Simulation summary

crystal	symmetry	functional	K_0 [GPa]	measured
InFeF6	R-3	r2SCAN+U	23	-
GeOF2	Pnna	r2SCAN+rVV10	9	-
Al3Ir2La2	C2/m	r2SCAN	104	-
Cr2TeO6	P42/mnm	r2SCAN+U	222	-
SiBiP	P3m1	r2SCAN+rVV10	42	-
Cd2SiO4	Fddd	r2SCAN	130	bulk modulus 119.5 GPa (by diffraction, on a single crystal)
Ga4IrRhSc2	Amm2	r2SCAN	128	-
Cr2GaScO6	R3	r2SCAN+U	221	-
Nb2RaFr2O7	C2/m	r2SCAN	39	-
BiGaO3	P21/c	r2SCAN	54	-
Al3Ga4Mo2	C2/m	r2SCAN	142	-
Pt2PdSe6	P-31m	r2SCAN+rVV10	57	-